According to HSE06, Nb2W3C2N3 (P3m1) has a calculated E_g of 0.0 eV.
At the r²SCAN level, ZnCdSn2P3Sb (P1) shows a calculated E_g of 0.5 eV.
According to rVV10, Zr3Te2 (I4/mmm) has a N(E) within ~0.2 eV of E_F of 0.632 states/eV per atom, an isotropic shear modulus μ (Hill approximation) of 32.01 GPa, a Hill-averaged Young's modulus of 78.88 GPa, a c11 of 128.5 GPa, a c12 of 67.77 GPa and a c13 of 18.49 GPa.
At the r²SCAN level, Pd8CuAu (Cmmm) shows a N(E) within ~0.4 eV of E_F of 1.350 states/eV per atom, a highest Γ-point phonon frequency of the simulation cell of 212.3 1/cm and a ΔE_mix vs. I4/mmm Pd4Cu and I4/mmm Pd4Au of -0.652 meV/atom.
According to PBEsol, TiMnAlGa (I4/mmm) has a cell volume per atom of 14 Å³ per atom.
At the PBEsol+D3(BJ) level, SrAuZn2Ga (Imm2) shows a N(E) within ~0.2 eV of E_F of 0.474 states/eV per atom.
According to PBEsol, HfTiZnCu (P4mm) has a calculated E_g of 0.0 eV.
At the r²SCAN level, LaZn2 (P6/mmm) shows a N(E) within ~0.4 eV of E_F of 0.867 states/eV per atom and a highest Γ-point phonon frequency of the simulation cell of 170.3 1/cm.
According to PBEsol, FeCo2In4 (I4/mmm) (remark: doubtful; without LO-TO splitting) has a highest Γ-point phonon frequency of 247 1/cm.
According to HSE06, B19 WIr ((100) in-plane biaxial strain of +0.75%) has a N(E) within ~0.2 eV of E_F of 0.493 states/eV per atom, an average Fermi velocity of 6.372 10⁵ m/s, a total energy per atom referenced to zero strain of 3.685 meV/atom and an average in-plane normal stress (+ tensile, − compressive) of 5.129 GPa.
According to rVV10, Ba2MnO2Cl2 (I4/mmm) (remark: not the ground state) has a N(E) within ~0.2 eV of E_F of 0.297 states/eV per atom, a spin polarization near E_F of -75.06 %, an isotropic shear modulus μ (Hill approximation) of 25.54 GPa, a Hill-averaged Young's modulus of 66.57 GPa, a c11 of 85.54 GPa and a c12 of 58.34 GPa.
In experiments on unstrained CsPbCO3F (P-6m2), a = 5.389, c = 5.107 Å. According to HSE06, CsPbCO3F (P-6m2) ((0001) in-plane biaxial strain of +1%) has a unit-cell parameter a of 5.497 Å, a lattice constant c of 4.968 Å, a density ρ of 5.354 g/cm^3, a mean nearest-neighbour distance of 1.889 Å, a min. C–1NN distance of 1.283 Å and a distance from carbon to the furthest atom in its first coordination sphere of 1.283 Å.